First-principles data

| Crystal | Symmetry | Case | Functional | Remark | Result | lab value |
|---|---|---|---|---|---|---|
| La3SnTe2 | P-3m1, #164 | - | r²SCAN | - | calculated band-gap energy 0.00 eV | - |
| YbCuO2 | P4/mmm, #123 | - | r²SCAN | - | calculated band-gap energy 0.00 eV | - |
| CuHf2O5 | Pnma, #62 | - | r²SCAN | - | formation energy per atom -2.92 eV per atom | - |
| Mn7As3 | P4/nmm, #129 | - | r²SCAN+rVV10 | - | maximum local magnetic moment 3.96 Bohr magnetons; net magnetization 0.24 T; unsigned degree of spin polarisation at EF 57 %; lowest energy among non-FM spin configurations, referenced to FM -138 meV per magnetic atom | - |
| FeO | P21/c | - | r²SCAN+U | - | formation energy per atom -1.38 eV per atom | FeO (Fm-3m): formation enthalpy -272 kJ/mol, or -1.41 eV/atom |
| germanium(II) fluoride | P212121, #19 | - | r²SCAN | - | mean atomic volume 16.3 Å³ per atom | volume 16.73 Å³/atom (diffraction) |
| MgScN | P3m1, #156 | - | r²SCAN | - | calculated density 3.01 g/cm3; formation energy with respect to competing phases 195 meV atom⁻¹; atomisation energy per atom 4.77 eV per atom; total DOS at the Fermi energy 0.22 per eV per atom | - |
| cubic aluminum monophosphide | - | - | AFQMC on cohesion (against r²SCAN+rVV10) | - | cohesive energy correction ΔE_coh from AFQMC -0.06 eV per atom | - |
| CuSn2O3 | P21/c, #14 | - | r²SCAN+rVV10 | - | net magnetic moment μ 0.00 μ_B/atom | - |
| MgGa2C2 | P21/m, #11 | - | r²SCAN | - | formation energy per atom -0.03 eV per atom | - |
| HfOs | Pm-3m | (110) surface | r²SCAN | - | γ_surf 2.84 J/m² | - |
| BNO4 | P21, #4 | - | HSE06 | - | calculated band-gap energy 5.75 eV | - |
| LaMoN3 | R-3, #148 | (2-1-13) surface | r²SCAN | perhaps lowered by a distortion | γ_surf 0.60 J/m² | - |
| BaFe2S4 | P4/nbm | (100) surface | r²SCAN | - | ionization energy 5.71 eV | - |
| Mn3B | Pnma, #62 | double counting: fixed, bands: r2scan, kelvin: 600 | r²SCAN+DMFT at 600 K with a fixed double counting, paramagnetic | - | DMFT bandgap Eg in the PM phase 0.0 eV; long-time μ_loc (DMFT) 1.82 Bohr magnetons; max. local √⟨m_z²⟩ (DMFT) 2.62 Bohr magnetons | - |
| BiTi2O6 | P21212, #18 | - | r²SCAN+rVV10 | - | formation energy per atom -2.61 eV per atom | - |
| CoRhBi2 | Pmm2, #25 | - | r²SCAN+rVV10 | - | mean atomic volume 22.6 Å³ per atom | - |
| Cu2AsF | Cmcm, #63 | - | r²SCAN+rVV10 | - | formation energy per atom -0.48 eV per atom | - |
| Sr2LaGaS5 | I4/mcm, #140 | - | r²SCAN | - | calculated band-gap energy 2.29 eV | - |
| Mn2Au3Si | P21/m, #11 | - | r²SCAN | - | formation energy per atom -0.18 eV per atom | - |
| Zn4B6O13 | I-43m, #217 | - | HSE06 | - | net magnetic moment μ 0.00 μ_B/atom | - |
| Ta3CoB3 | Cmcm, #63 | (011) surface | r²SCAN | - | work function Φ 4.19 eV | - |
| Sn2MoO4 | P21/c | - | r²SCAN+rVV10 | - | calculated density 6.05 g/cm3; formation energy with respect to competing phases 41 meV atom⁻¹; atomisation energy per atom 5.20 eV per atom; total DOS at the Fermi energy 0.08 per eV per atom | - |
| Mn4AlSnGe | P4/nmm, #129 | - | r²SCAN | - | formation energy per atom -0.12 eV per atom | - |